Calculated properties

[PET-OMat-S (machine-learned potential)] TiPtAl5 in P4/mmm: volume = 16.7 Å³ per atom
[EAM (force field)] Ag10FeCu5 in P4mm, middle pair: interaction energy of the pair (negative for attraction) = -0.019 eV
[PBEsol] Ir4Rh(110) surface in I4/m, slab thickness = 12.8 Å: theoretical band gap = 0.00 eV
[PBEsol] Ru2B3 in P63/mmc, Cr substituting for Ru, 1 in 16: density of states within about 0.4 eV of the Fermi level = 0.224 states/eV per atom
[r2SCAN] ordered In0.6Al0.4P0.2Sb0.8(11-20) surface in R3m, slab thickness = 6.6 Å: electron affinity = 4.54 eV
[HSE06] Tl2MnBrCl5 in I4mm (remark: doubtful: it includes the strain energy of another functional's geometry): energy of mixing from Tl2MnBr6 and Tl2MnCl6 in the Fm-3m structure = 0.590 meV/atom
[LDA] GeS in P63mc, atomically thin sheet, 2 layers thick (remark: doubtful): electron affinity = 4.90 eV [measured: GeS (Pnma): electron affinity = 4.11 eV (photoemission ionisation energy minus band gap)]
[HSE06] TaWS3Te in P1, neutral antisite W on the Ta sublattice (6-fold site), supercell size: 24 atoms: density of states within about 0.4 eV of the Fermi level = 0.285 states/eV per atom
[HSE06] ordered HfSTe0.25Se0.75, atomically thin sheet (remark: doubtful: it includes the strain energy of another functional's geometry): energy of mixing from HfSTe and HfSSe as such sheets = 1.693 meV/atom
[r2SCAN] FeCoAs in P-62m: density of states within about 0.4 eV of the Fermi level = 0.669 states/eV per atom, spin polarisation near the Fermi level = -33.96 %, largest spin moment on one atom = 2.823 μB
[WC] Hf2NbGa in P4/mmm, (110) surface, 12.1 Å film: density of states within about 0.2 eV of the Fermi level = 1.170 states/eV per atom
[AM05] KLaO2 in P63/mmc, neutral K-site vacancy, supercell size: 32 atoms: theoretical widest gap near the Fermi level = 3.885 eV, theoretical gap between filled and empty levels = 0.000 eV